{"formula": "titanium niobium sulfide TiNbS2", "sg": "P-3m1", "xc": "GGA-PBE", "net magnetic moment [μB/atom]": 0.00}
{"formula": "YBr3", "sg": "R-3", "xc": "HSE06 hybrid DFT", "calculated least direct gap [eV]": 5.22}
{"formula": "intermetallic TaMoBe4", "sg": "P-3m1", "xc": "r2SCAN meta-GGA", "calculated band gap [eV]": 0.00}
{"formula": "KTlO", "sg": "C2/m", "xc": "GGA-PBE", "volume [Å³/atom]": 24.8, "experiment": "volume = 23.41 Å³/atom (diffraction)"}
{"formula": "NaLiF2", "sg": "Pna21", "xc": "r2SCAN meta-GGA", "calculated band gap [eV]": 8.02}
{"formula": "sodium silver chloride Na4Ag3Cl7", "sg": "R-3m", "xc": "r2SCAN+rVV10", "formation energy [eV/atom]": -1.51}
{"formula": "potassium nickel oxide K3Ni2O4", "sg": "Cmcm", "xc": "r2SCAN meta-GGA", "volume [Å³/atom]": 15.9, "experiment": "volume = 16.02 Å³/atom (diffraction)"}
{"formula": "SiPH6Br", "sg": "R3", "xc": "r2SCAN+D4", "formation energy [eV/atom]": -0.14}
{"formula": "AgIr(PO4)2", "sg": "P-1", "xc": "HSE06 hybrid DFT", "calculated least direct gap [eV]": 1.31, "density [g/cm³]": 5.51}
{"formula": "HoAsSe", "sg": "Pnma", "xc": "r2SCAN meta-GGA", "density [g/cm³]": 8.02, "energy above competing phases [meV/atom]": -30, "states at Fermi level [per eV per atom]": 0.00}
{"formula": "silver gold fluoride AgAuF8", "sg": "R-3", "xc": "GGA-PBE", "calculated band gap [eV]": 0.24}
{"formula": "RbSbAsF7", "sg": "P1", "xc": "r2SCAN+D3", "formation energy [eV/atom]": -2.56}